Simulation summary

Compound & Space group & Case & Theory & Remark & Volume [Å³ per atom] & experiment \\
\hline
ZrFeRhGa & F-43m & at 9 GPa & MS-B86bl & - & 14.0 & - \\
Mg$_{3}$BN$_{3}$ (magnesium boron nitride) & P6$_{3}$/mmc, no. 194 & - & HSE & - & 12.4 & volume 12.46 Å³/atom (diffraction) \\
InAgSSe & R-3m & - & MACE-MPA-0 (machine-learned potential) & - & 24.6 & - \\
Na$_{4}$SSe & P4/mmm, no. 123 & - & PET-MAD-S 1.6 (machine-learned potential) & - & 24.4 & - \\
Tb$_{2}$Mn$_{3}$CoSi$_{4}$ & C222, no. 21 & - & PET-OMat-S (machine-learned potential) & - & 15.5 & - \\
Zn$_{2}$SiGeN$_{4}$ & Pc, no. 7 & - & PET-MAD-S 1.6 (machine-learned potential) & - & 10.8 & - \\
CaNiSi3 & I4mm & - & optB86b-vdW & - & 16.1 & - \\
thallium indium disulfide-II & - & - & r²SCAN & - & 24.3 & volume 23.39 Å³/atom (diffraction) \\
CsCaH2F & P4/mmm & - & optB88-vdW & - & 19.0 & - \\
Ba$_{2}$Te$_{3}$S & P1, no. 1 & - & GGA-PBEsol & - & 36.6 & - \\
BaSr$_{3}$Mg$_{2}$As$_{4}$ & Cm, no. 8 & +0.75% uniaxial strain along [001] & PET-OMat-S (machine-learned potential) & - & 30.5 & - \\
CaLa2VO6 & R-3 & - & MACE-MPA-0 (machine-learned potential) & - & 13.7 & - \\
Sc$_{2}$SeS & R$\bar{3}$m, no. 166 & - & LDA & - & 17.8 & - \\
HfNbSi2O7 & C2 & - & GGA-PBEsol & - & 11.7 & - \\
MgSc$_{2}$SnN$_{4}$ & I$\bar{4}$2m, no. 121 & - & HSE12s & - & 14.1 & - \\
V3Mn6AlGa2 & Immm & - & r²SCAN & doubtful & 13.9 & - \\
TlF (thallium(I) fluoride) & P4/nmm, no. 129 & - & r²SCAN+rVV10+SOC & - & 20.2 & volume 21.91 Å³/atom (diffraction) \\
Cs$_{2}$RbKI$_{4}$ & Cmmm, no. 65 & - & HSE & - & 54.7 & - \\
Rb$_{3}$CuI$_{2}$ & Immm, no. 71 & +0.5% biaxial strain in the (001) plane & LDA+U & - & 43.1 & - \\
Sb$_{4}$S$_{3}$SeTe$_{2}$ & R3m, no. 160 & - & PET-MAD-S 1.6+D3(BJ) (machine-learned potential) & - & 27.3 & - \\
MgCdZn$_{5}$S$_{7}$ & R3m, no. 160 & - & MACE-MPA-0 (machine-learned potential) & - & 21.4 & - \\
HfIn$_{2}$Pt$_{2}$ & C2/m, no. 12 & - & r²SCAN & - & 20.1 & - \\
LaAuAgGe$_{2}$ & I$\bar{4}$m2, no. 119 & - & r²SCAN & - & 20.9 & - \\
SrMgZnGa$_{2}$ & I$\bar{4}$m2, no. 119 & at 1 GPa & r²SCAN+D3(BJ) & - & 21.0 & - \\